We ran r2SCAN+rVV10 on orthorhombic AlMgSc3 (Cmcm) and found that its mass density is 2.85 g/cm3, its formation energy ΔEcp relative to the most competing phases is 17 meV per atom, its energy of cohesion is 3.87 eV/atom and its N(EF) is 0.68 per eV per atom.

When a trigonal Ta3TeI3Br4(0001) slab (P3m1) is calculated with HSE06, as a correction to r2SCAN+rVV10 (remark: from the mean of two unlike faces), the E_vac − E_VBM (HSE06) is 5.35 eV and the electron affinity (EA) from the HSE06 hybrid functional is 3.93 eV.

When orthorhombic In3AgSb2Te2 (Cmm2) is calculated with r2SCAN+rVV10, the mass density is 5.78 g/cm3, the formation energy ΔEcp relative to the most competing phases is 39 meV per atom and the energy of cohesion is 2.94 eV/atom.

We ran DD-r2SCANH with spin-orbit coupling on Cs3AgTe2 (R-3c) and found that its DD-r²SCANH direct–fundamental gap difference Eg,dir − Eg is 0.00 eV.

We ran r2SCAN on tetragonal Co2TaB2 (I4/mmm) and found that its mass density is 11.23 g/cm3, its formation energy ΔEcp relative to the most competing phases is 4 meV per atom, its energy of cohesion is 6.46 eV/atom and its N(EF) is 0.49 per eV per atom.

When tetragonal PbZn11 (I4_1/amd) is calculated with r2SCAN, the formation enthalpy is 0.03 eV/atom.

Experiment gives Ta (Im-3m) a work function of 4.1 eV (single crystal, (100) face, recommended from several methods). We ran PBEsol on the (100) surface of beta-Ta (P42/mnm) and found that its vacuum work function is 4.03 eV.

When a neutral Se vacancy in Cd5SeS4 (R3m) is calculated with r2SCAN+rVV10, the change in net magnetic moment per vacancy is 0.00 μB.

We ran the study of adsorption in BEEF-vdW (on RPBE's structures) on a monoclinic In3Au4Li2(100) slab (C2/m) (slab: large) and found that its BEEF-vdW error estimate for E_ads(Cl) is 0.26 eV.

We ran r2SCAN on a S interstitial in hexagonal Hf4SiN3 (P6_3/mmc) and found that its volume change on inserting one S atom is 9.7 Å³ and its total magnetic moment of the cell with one extra S atom relative to the pristine cell is 0.00 μB.

We ran r2SCAN on orthorhombic IrSr2Si (Pnma) and found that its magnetic moment is 0.00 μB per atom.

Experiment gives AlGaO3 (alloy, R-3c) a band gap of 6.45 eV (film, XPS energy-loss onset). When orthorhombic AlGaO3 (Pna2_1) is calculated with HSE06, the computed smallest valence-to-conduction band separation at the same k-point is 5.52 eV.

We ran r2SCAN on orthorhombic In3Fe5Ge2 (Cmcm) and found that its cell volume per atom is 15.9 Å³/atom.

When MgZrO3 (R3c) is calculated with r2SCAN, the energy of the self-trapped electron level below the conduction band edge is 1.32 eV, the electron self-trapping energy is 0.45 eV and the self-trapping energy of a metal- or metalloid-centered electron polaron is 0.45 eV.

We ran r2SCAN on a triclinic Sr3Mg8CrP8O32(110) slab (P-1) and found that its surface energy per unit area is 0.72 J/m^2.

When a tetragonal Ta2SrKO6(101) slab (P4/mmm) is calculated with PBEsol, the vacuum work function is 2.69 eV.